Calculated properties

Formula & Space group & Case & Functional & Result & experiment \\
\hline
CoW$_{3}$ & #223 & - & GGA-PBEsol & E$_{form}$ 0.13 eV per atom & - \\
cinnabar-type HgO & - & +2.4% uniaxial deformation along [0001], cell otherwise fixed & HSE06+BSE & binding energy of the first direct exciton 0.407 eV & - \\
AlAsB$_{2}$PSb & #8 & - & PET-OMat-S (machine-learned potential) & aggregate compressional wave velocity V$_{P}$ 6.406 km s⁻¹; v$_{t}$ (polycrystal) 3.805 km s⁻¹; Debye temperature Θ$_{D}$ from the average sound velocity 480.4 K & - \\
AuNaO$_{2}$ & #63 & - & r2SCAN meta-GGA & direction-averaged lattice contribution to the thermal conductivity at 300 K 6.382 W m⁻¹ K⁻¹; directionally averaged lattice thermal conductivity at 300 K without isotope scattering 6.389 W m⁻¹ K⁻¹ & - \\
Ca$_{2}$Ge$_{3}$Mn$_{4}$Pb & #38 & - & GGA-PBEsol & E$_{form}$ -0.20 eV per atom & - \\
PbSe & P63mc & - & rVV10 & mean atomic volume 32.9 Å³ per atom & PbSe (Fm-3m): volume = 28.67 Å³/atom (298 K, diffraction) \\
Cu$_{3}$Ta & #221 & - & LAK & E$_{form}$ 0.39 eV per atom & - \\
Ag$_{4}$Ga$_{4}$Sc$_{3}$Zr & #12 & - & GGA-PBEsol & E$_{form}$ -0.45 eV per atom & - \\
Zn5TeSe4 & Immm & - & MACE-MPA-0 (machine-learned potential) & mean atomic volume 20.2 Å³ per atom & - \\
Ba2AuCu & P4/mmm & - & HSE06 hybrid DFT & DOS within ~0.2 eV of E$_{F}$ 0.805 states/eV per atom & - \\
ordered In$_{0.75}$Al$_{0.25}$As$_{0.5}$Sb$_{0.5}$ & #25 & +1% strain applied along the [010] axis & HSE06 hybrid DFT & calculated energy band gap 0.35 eV & - \\
BaRh2Zn & R-3m & - & GGA-PBEsol & E$_{form}$ -0.25 eV per atom & - \\